Computed values

1. ordered Hf$_{0.25}$Zr$_{0.75}$Se$_{2}$ (space group P$\bar{4}$m2, #115): MACE-MPA-0+D3(BJ) (machine-learned potential) volume per atom 23.2 Å^3/atom
2. SrSiCl$_{6}$ (space group Fm$\bar{3}$m, #225): HSE ρ 2.063 g/cc, mean distance to the closest neighbouring atom 2.293 angstrom, lattice parameter along the a axis 10.19 angstrom, mean distance between the strontium site and the 6 closest atoms 2.886 angstrom
3. FeCo$_{5}$Mg$_{2}$ (space group I4/mmm, #139): DFT-LDA magnetic moment 1.11 Bohr magnetons per atom
4. Zr$_{2}$TaS$_{5}$Te (space group Cm, #8): rVV10 (remark: doubtful) DOS near E$_{F}$ (about ±0.2 eV) 0.466 states/eV per atom
5. BeZnPb2As4 (space group I-42m): SCAN ΔH$_{f}$ -0.08 eV atom⁻¹
6. Sc2IrNi2Pt (space group C2/m): optB88-vdW DOS near E$_{F}$ (about ±0.4 eV) 0.880 states/eV per atom
7. Na$_{2}$SiSe$_{3}$ (space group Cmc2$_{1}$, #36): GGA-PBEsol electron effective mass m* 0.29 mₑ
8. V$_{3}$CrC$_{4}$ (space group P4/mmm, #123): DFT-LDA DOS near E$_{F}$ (about ±0.2 eV) 0.643 states/eV per atom
9. FeRh$_{7}$ (space group I4/mmm, #139): PET-OMat-S (machine-learned potential) elastic stiffness constant C$_{44}$ 189.7 GPa, Poisson's ratio (Voigt–Reuss–Hill average) 0.200, isotropic aggregate V$_{P}$ 5.798 km s⁻¹, v$_{t}$ (polycrystal) 3.550 km s⁻¹, Debye temperature (elastic) 488.4 K
10. TiSiC2 (space group R3m), R3m order with 38% unlike pairs: r²SCAN volume per atom 11.7 Å^3/atom
11. B19 TiAu martensite, external pressure of 10 GPa: OFR2 DOS near E$_{F}$ (about ±0.2 eV) 0.625 states/eV per atom, mean magnitude of the group velocity on the Fermi surface 3.845 10⁵ m/s, spin polarisation in the vicinity of the Fermi level 39.00 %, maximum spin magnetic moment on a single atom 0.775 μB [observed: TiAu (orthorhombic Pmma) at ambient pressure: ordered moment = 0.15 μB (for Ti, neutron diffraction)]
12. silver tetraiodozincate (space group Aem2, #39): r²SCAN50 computed bandgap energy 5.02 eV
13. DyAgCu3Au (space group R3m): r²SCAN magnetic moment 0.83 Bohr magnetons per atom
14. Pt$_{2}$Cu$_{3}$Au$_{3}$ (space group Pm, #6), Pm site ordering, fraction of unlike pairs = 33%: DFT-LDA DOS near E$_{F}$ (about ±0.2 eV) 0.383 states/eV per atom
15. CuNbO$_{3}$ (space group C2/m, #12): GGA-PBEsol lattice parameter along the a axis 9.541 angstrom, lattice parameter b 8.551 angstrom, cell length c 6.759 angstrom, ρ 4.925 g/cc, mean distance to the closest neighbouring atom 1.834 angstrom, conventional-cell β 90.21 degrees [observed: a = 9.499, b = 8.439, c = 6.768 Å (powder X-ray diffraction, on the paper's own axes)]
16. B$_{4}$BiAsSb$_{2}$ (space group Amm2, #38), +1.6% biaxial strain in (001), no Poisson relaxation: LAK onset of the high-absorption region (α ≥ 10/μm) 2.792 eV, 589 nm reflectivity 32.42 %, refractive index n (λ = 589 nm) 3.643, k (589 nm) 0.076, refractive index n (λ = 193 nm) 2.070, k (193 nm) 3.103
17. ordered HgSe$_{0.75}$S$_{0.25}$ (space group Cc, #9): PET-MAD-S 1.6+D3(BJ) (machine-learned potential) compression modulus 22 GPa
18. Sc3TeS2 (space group P-3m1), at 2 GPa: r²SCAN+D3(BJ) DOS near E$_{F}$ (about ±0.4 eV) 0.552 states/eV per atom
19. Co5Ge (space group Cmmm): MACE-MPA-0 (machine-learned potential) shear modulus (VRH average) 82.09 GPa, E$_{VRH}$ 214.4 GPa, Poisson's ratio (Voigt–Reuss–Hill average) 0.306, isotropic aggregate V$_{P}$ 5.706 km s⁻¹, v$_{t}$ (polycrystal) 3.018 km s⁻¹, Debye temperature (elastic) 447.9 K
20. MgTiAg4 (space group Cmmm), +0.75% uniaxial strain along [100]: vdW-DF-cx DOS near E$_{F}$ (about ±0.2 eV) 0.496 states/eV per atom
21. TiFeSi$_{2}$ (space group Fm$\bar{3}$m, #225): r²SCAN (remark: doubtful: the cell is unstable against strain in DFT) elastic stiffness constant C$_{11}$ 152.8 GPa, elastic stiffness constant C$_{12}$ 145.6 GPa, elastic stiffness constant C$_{44}$ -39.51 GPa
22. MoIr8 (space group I4/mmm): HSE (remark: doubtful: it includes the strain energy of another functional's geometry) ΔH$_{f}$ -0.18 eV atom⁻¹
23. U$_{2}$N$_{2}$Te (space group P$\bar{3}$m1, #164): GGA-PBEsol compression modulus 125 GPa
24. CoNi$_{3}$ (space group P$\bar{6}$m2, #187), +1.5% isotropic strain within the (0001) plane: DFT-LDA mean magnitude of the group velocity on the Fermi surface 2.392 10⁵ m/s, spin polarisation in the vicinity of the Fermi level -76.24 %, maximum spin magnetic moment on a single atom 1.650 μB, ΔE vs. the undeformed cell 7.143 meV per atom, average in-plane stress (tensile positive) 6.982 GPa [observed: unstrained CoNi3 (Fm-3m): ordered moment = 1.9 μB (for Co, neutron diffraction)]